Computed values

NiHgF6 in R-3 by AM05 -> calculated minimum direct energy gap 1.244 eV
Na2H16SO12 in P-1, #2, +2.25% biaxial strain in the (001) plane by DD-RSH-CAM -> calculated minimum direct energy gap 10.60 eV
C6Cl4S4 in P21/c, #14 by evGW@r2SCAN -> calculated minimum direct energy gap 3.618 eV
NaCsBr2 in P4/nmm, #129, +0.75% biaxial strain in the (001) plane by r2SCAN meta-GGA (remark: doubtful: the cell isn't fully relaxed) -> calculated minimum direct energy gap 4.833 eV
PbCaK2I6 in Fm-3m, #225, on the lattice of K2CaPbBr6 by DSH -> calculated minimum direct energy gap 4.500 eV, median energy of optical transitions 7.556 eV
Sc2H2FBr3 in P3m1 by M06-SX -> calculated minimum direct energy gap 4.547 eV
C5H8F4N2O in C2/c, #15 by rVV10 -> calculated minimum direct energy gap 3.652 eV
Zn3CdTe4 in P-4m2, #115 by HSE06 hybrid DFT -> calculated minimum direct energy gap 2.103 eV
Sc4C3 in I-43d, -0.8% biaxial strain in the (110) plane by DFT-LDA -> calculated minimum direct energy gap 0.238 eV
MgZnO2 in R3m by r2SCAN meta-GGA -> calculated minimum direct energy gap 1.991 eV; vs expt.: MgZnO2 (alloy, P63mc): band gap 4.5 eV (film)
AgYSe2 in C2/m, #12 by SCAN+rVV10 -> calculated minimum direct energy gap 2.117 eV
BaLi2SiO4 in I-42m, #121, +1% biaxial strain in the (100) plane by TASK -> calculated minimum direct energy gap 7.316 eV